Simulation summary

cubic STO by DFT-PBEsol (remark: without LO-TO splitting) => top optical phonon 533 cm-1; vs experiment: highest zone-centre phonon 546 cm⁻¹ (cubic perovskite, earlier experimental reports)
CaMgTe4 (space group P21/c) by PET-OMAD-S (machine-learned potential) (remark: without LO-TO splitting) => top optical phonon 229 cm-1
B8 aluminium phosphide, under biaxial strain of +0.5% in the (0001) plane by DFT-PBEsol (remark: without LO-TO splitting) => top optical phonon 437 cm-1
GeZr2O6 (space group C222) by DFT-PBE (remark: without LO-TO splitting) => top optical phonon 946 cm-1
NaCl-type thallium(I) iodide by DFT (r2SCAN) (remark: without LO-TO splitting) => top optical phonon 49 cm-1; vs experiment: TlI (CsCl type, Pm-3m): zone-centre TO phonon 53 cm⁻¹ (infrared absorption)
Pt6GaSb (space group P4/mmm) by PET-OMAD-S (machine-learned potential) (remark: without LO-TO splitting) => top optical phonon 180 cm-1
Al2AsSb (space group R3m) by optB88-vdW (remark: without LO-TO splitting) => top optical phonon 346 cm-1
aluminum nitride (AlN) (space group P63/mmc), uniaxially strained by +0.75% along [11-20] by PBEsol+D3 (remark: without LO-TO splitting) => top optical phonon 794 cm-1; vs experiment: AlN (F-43m): highest zone-centre phonon 646 cm⁻¹ (film, infrared spectroscopic ellipsometry)
TiGeC2 (space group P63mc), under biaxial strain of +0.8% in the (0001) plane by DFT (LDA) (remark: without LO-TO splitting) => top optical phonon 764 cm-1
zinc-blende cuprous chloride by PET-OMAD-S+D3(BJ) (machine-learned potential) (remark: without LO-TO splitting) => top optical phonon 189 cm-1; vs experiment: highest zone-centre phonon 166 cm⁻¹ (4.2 K, inelastic neutron scattering)
LaAuAl3 (space group I4mm), at 3 GPa by MACE-MPA-0 (machine-learned potential) (remark: without LO-TO splitting) => top optical phonon 351 cm-1
tin(IV) sulfide (SnS2) (space group Fd-3m) by DFT-PBEsol (remark: without LO-TO splitting) => top optical phonon 315 cm-1; vs experiment: SnS2 (P-3m1): highest zone-centre phonon 339 cm⁻¹ (single crystal, room-temperature far-infrared reflectivity)
half-Heusler ScNiBi by MACE-MPA-0 (machine-learned potential) (remark: without LO-TO splitting) => top optical phonon 213 cm-1
trigonal Te (space group P3221), +1.6% biaxial strain in the (0001) plane by PBEsol+D3(BJ) (remark: without LO-TO splitting) => top optical phonon 129 cm-1; vs experiment: unstrained Te (trigonal, P3121): highest zone-centre phonon 140 cm⁻¹ (300 K, Raman scattering)
BaMg2P2 (space group P-3m1) by DFT-PBE (remark: without LO-TO splitting) => top optical phonon 300 cm-1
Ga3AlSe6 (space group Cm) by SevenNet-0 (machine-learned potential) (remark: doubtful: it relaxed to a cell whose proportions differ from the given one's by over 8%; without LO-TO splitting) => top optical phonon 321 cm-1